| Crystal | Space group | Case | experiment | Method | Remark | Result |
|---|---|---|---|---|---|---|
| ditungsten boride | I4/mcm | oxygen at the boron position, 25% O doping | - | r2SCAN | - | DOS near EF (about ±0.4 eV) 0.481 states/eV per atom |
| PtPd5Cu6 | C2/m | - | - | PBEsol | - | DOS near EF (about ±0.4 eV) 1.178 states/eV per atom |
| ScCu5Ga6Si | P1 | large pair separation | - | HSE06 | doubtful: it includes the strain energy of another functional's geometry | energy of the pair relative to the two isolated defects -0.010 eV |
| La5In3 | I4/mcm | (1 0 1)-oriented surface, d_slab = 11.0 Å | - | r²SCAN+SOC | - | DOS near EF (about ±0.2 eV) 1.036 states/eV per atom |
| chalcopyrite copper gallium telluride | I-42d | gold at the gallium position, substituted fraction x = 1/8 | - | rev-vdW-DF2 | doubtful: it includes the strain energy of another functional's geometry | substitutional energy 1.10 eV |
| CaMg4Pd2 | P42/mnm | (001) surface, 4.4 Å film | - | r2SCAN | - | γ_surf 0.92 J/m2 |
| L12 TiPt3 | - | indium at the platinum position, 16.7% In doping | - | PBEsol | doubtful: the average over energy may be far from the value at the Fermi level itself, and can even change the other way | DOS near EF (about ±0.4 eV) 1.005 states/eV per atom |
| strontium hexafluorogermanate | Fm-3m | (1 1 0)-oriented surface, d_slab = 8.9 Å | - | WC | - | valence band maximum below the vacuum level 7.41 eV |
| KSnFBr2 | P21/m | sheet, 1L | - | r²SCAN+D3(BJ) | - | computed energy gap 3.63 eV |
| ZrSn2Se6 | P-3m1 | phosphorus at the selenium position (site 3 of 3), substituted fraction x = 1/24 | - | rVV10 | - | maximum spin magnetic moment on a single atom 0.172 Bohr magnetons |
| Ti2GaC MAX phase | P63/mmc | hafnium at the titanium position, substituted fraction x = 1/16 | - | MACE-MPA-0 (machine-learned potential) | - | substitutional energy 0.21 eV |
| Sc8InS4 | I4/m | (101) surface, 3.4 Å film | - | BLYP | doubtful: it includes the strain energy of another functional's geometry | γ_surf 0.91 J/m2 |
| NaFeGe2O6 pyroxene | - | (1 1 0)-oriented surface, d_slab = 13.1 Å | - | PBEsol | not the ground state | magnetic moment per atom 0.50 μB per atom |
| BaAu | Pnma | zinc at the gold position, substituted fraction x = 1/16 | - | vdW-DF3-opt1 | doubtful: it includes the strain energy of another functional's geometry | substitutional energy 1.10 eV |
| chalcopyrite silver aluminum sulfide | - | tungsten at the silver position, substituted fraction x = 1/8 | - | HSE06 | - | unit cell dimension a 5.720 angstrom; lattice constant c 10.42 angstrom; average distance from the dopant site to its 4 nearest neighbors 2.522 angstrom; ΔV/V (per-atom volumes) -0.467 % |
| Ba3AlN3 | P63/m | neutral barium vacancy, 42-atom simulation cell | - | MS0 | - | maximum spin magnetic moment on a single atom 0.507 Bohr magnetons |
| LaIrZn11 | P-1 | neutral oxygen interstitial defect, 26-atom simulation cell | - | HSE12 | - | DOS near EF (about ±0.4 eV) 0.264 states/eV per atom |
| D019 trititanium aluminide | - | iron at the titanium position, substituted fraction x = 1/18 | - | PBEsol | doubtful: the moment doesn't fit the electron count, so bands are partly filled on this k-mesh | total magnetic moment per cell 2.924 Bohr magnetons; maximum spin magnetic moment on a single atom 2.076 Bohr magnetons |
| Ti6Bi2N | P-3m1 | - | - | PET-OMAD-S (machine-learned potential) | - | formation energy from the elements -0.64 eV per atom |
| manganese thiogallate | R3m | sheet, thickness of 2 layers | bulk MnGa2S4 (I-4): band gap 3.47 eV (single crystal, in the basal plane, spectroscopic ellipsometry) | r2SCAN | - | computed energy gap 0.00 eV |
| TaV2SnS8 | P2/m | - | - | PBEsol+DMFT | - | computed energy gap 0.00 eV |
| TiPt2 | Immm | (010) surface, 7.5 Å film | - | HSE06 | - | E_vac − EF 4.57 eV |
| SrLa4Se5 | I4/mmm | (1 1 0)-oriented surface, d_slab = 9.1 Å | - | HSEsol | - | DOS near EF (about ±0.2 eV) 0.375 states/eV per atom |
| LiAlSe2 | I-42d | (110) surface, 10.3 Å film | - | LDA | - | valence band maximum below the vacuum level 6.27 eV |
| SnSi4 | Cm | germanium at the silicon position (site 2 of 5), substituted fraction x = 1/24 | - | r2SCAN | - | unit cell dimension a 6.933 angstrom; length of lattice vector b 20.11 angstrom; lattice constant c 4.004 angstrom; average distance from the dopant site to its 4 nearest neighbors 2.421 angstrom; ΔV/V (per-atom volumes) 0.399 % |
| PtPd8As2 | C2/m | (1 1 0)-oriented surface, d_slab = 3.8 Å | - | HSE06 | - | computed energy gap 0.00 eV |
| NbSn3S8 | - | sheet | - | HSE12 | - | computed largest gap near EF 0.649 eV |
| Fe2Ni3 | C2/m | - | - | WC | - | DOS near EF (about ±0.4 eV) 0.980 states/eV per atom; spin polarisation of the electronic states near the Fermi level -54.07 %; maximum spin magnetic moment on a single atom 2.678 Bohr magnetons |
| Ta4Pd | Fmmm | - | - | PBEsol | - | V/N 17.0 Å³/atom |
| Ta9Nb2 | C2/m | (100) surface, 7.7 Å film | - | r²SCAN+SOC | - | DOS near EF (about ±0.2 eV) 1.190 states/eV per atom |
| Rb2PdCl4F2 | C2/m | nickel at the palladium position, substituted fraction x = 1/4 | - | HSE06 | - | computed largest gap near EF 1.952 eV; computed E_LUMO − E_HOMO 1.952 eV |
| InGa4Al3N8 | P3m1 | neutral N vacancy (site 8 of 8), 48-atom cell | - | HSE06 | - | computed largest gap near EF 2.218 eV; computed E_LUMO − E_HOMO 0.000 eV |